Task: estimate the r2SCAN meta-GGA result for Cs2MgI4 (space group I4/mmm).
Answer: CBM effective mass 0.47 m_e

Q: What does HSE06 hybrid DFT give for HfZr2Cu (space group P4/mmm) (+0.8% biaxial strain parallel to (001))?
A: The theoretical band gap Eg is 0.00 eV.

Q: What does MACE-MPA-0 (machine-learned potential) give for Ga3BN2P2 (space group P-4m2) (remark: without LO-TO splitting)?
A: The maximum zone-center phonon frequency (no LO-TO splitting) is 464 cm-1.

Q: What does HSE12s+SOC give for GeSiC (space group P3m1) (under an applied pressure of 6 GPa)?
A: The near-Fermi-level density of states (DOS, window half-width ≈ 0.2 eV) is 0.150 states/eV per atom.

Task: estimate the r2SCAN meta-GGA result for Ta2Ir (space group I4/mmm) (keeping the Zr2Ir lattice).
Answer: ρλ perpendicular to the c-axis 7.522 10⁻¹⁶ Ω m² and ρ0 × λ (∥ c) 10.95 10⁻¹⁶ Ω m²

Q: What does HSEsol give for VGeSb (space group I4mm)?
A: The theoretical band gap Eg is 0.00 eV.

Task: estimate the r2SCAN meta-GGA result for Hf2GaN (space group R3m) (under an applied pressure of 5 GPa).
Answer: near-Fermi-level density of states (DOS, window half-width ≈ 0.2 eV) 0.315 states/eV per atom, mean Fermi speed 5.645 10⁵ m/s, direction-averaged Drude plasma frequency 4.454 eV, in-plane Drude plasma frequency 4.893 eV, intraband plasma energy for polarisation parallel to the c axis 3.408 eV and direction-averaged resistivity scaling figure of merit (ρ0λ) 15.57 10⁻¹⁶ Ω m²

Q: What does HSE06 hybrid DFT give for Rb2HgTe (space group Fm-3m) (keeping the K2HgTe lattice)?
A: The theoretical band gap Eg is 2.63 eV.

Q: What does HISS give for Ti3TaAl4 (space group C2/m)?
A: The near-Fermi-level density of states (DOS, window half-width ≈ 0.2 eV) is 0.469 states/eV per atom.

Task: estimate the HSE06 hybrid DFT result for CdInGaSe2Te2 (space group C2).
Answer: theoretical band gap Eg 1.77 eV

Task: estimate the r2SCAN meta-GGA result for Cu5InTe (space group P4/mmm).
Answer: near-Fermi-level density of states (DOS, window half-width ≈ 0.2 eV) 0.260 states/eV per atom

Task: estimate the HSE06 hybrid DFT result for Sr2NbO4 (space group I4/mmm).
Answer: average volume per atom 14.5 A^3/atom

Q: What does DFT (PBEsol) give for HfTaB4 (space group P6/mmm) (keeping the HfZrB4 lattice)?
A: The near-Fermi-level density of states (DOS, window half-width ≈ 0.2 eV) is 0.235 states/eV per atom, the direction-averaged Drude plasma frequency is 7.046 eV, the in-plane Drude plasma frequency is 7.189 eV, the intraband plasma energy for polarisation parallel to the c axis is 6.749 eV, the direction-averaged resistivity scaling figure of merit (ρ0λ) is 9.120 10⁻¹⁶ Ω m² and the ρλ perpendicular to the c-axis is 8.756 10⁻¹⁶ Ω m².

Q: What does r2SCAN+SOC give for Zn2GeSeS3 (space group Cm)?
A: The average volume per atom is 22.0 A^3/atom.

Task: estimate the HSE06 hybrid DFT result for TiNb2AlC2 (space group P3m1).
Answer: theoretical band gap Eg 0.00 eV

Q: What does r2SCAN meta-GGA give for Na2K3Br5 (space group C2/m)?
A: The D_calc is 2.916 g/cm³, the mean nearest-neighbour (NN) spacing is 3.105 angstrom, the cell parameter a is 14.86 angstrom, the lattice parameter b is 4.491 angstrom, the cell length c is 11.06 angstrom and the cell angle beta (conventional cell) is 119.8 °.

Q: What does PET-OMat-S+D3(BJ) (machine-learned potential) give for In2Ga3AsBi4 (space group R3m)?
A: The softest optical mode frequency at q = 0 (negative if unstable) is 15.51 cm-1.

Q: What does DFT (PBEsol) give for CaTa2O6 (space group C2/m) (remark: doubtful)?
A: The cell parameter a is 9.962 angstrom.

Task: estimate the DFT (PBEsol) result for ZrTe (space group P-6m2) (+1.6% biaxial strain parallel to (10-10)).
Answer: softest optical mode frequency at q = 0 (negative if unstable) 199.4 cm-1

Task: estimate the DFT (PBEsol) result for Ba4Tl3InBi4 (space group Cm) (keeping the Ba4Tl3InSb4 lattice) (remark: doubtful).
Answer: static dielectric constant 20.2

Q: What does r2SCAN meta-GGA give for YTaN2O (space group Pmc21) (keeping the LaTaN2O lattice)?
A: The theoretical band gap Eg is 1.76 eV.
In the lab, unstrained YTaN2O (alloy, Pnma) shows a band gap of 2.1 eV (diffuse reflectance).

Q: What does PBEsol+D3(BJ) give for BeMgSnSiP4 (space group I-4)?
A: The CBM effective mass is 0.31 m_e.

Task: estimate the HSE06 hybrid DFT result for KGaS3 (space group Cmc21).
Answer: theoretical band gap Eg 1.73 eV

Q: What does HSE06 hybrid DFT give for YCoAl5 (space group P4/mmm) (+3% uniaxial strain along [100], other dimensions held) (remark: without LO-TO splitting)?
A: The maximum zone-center phonon frequency (no LO-TO splitting) is 396 cm-1.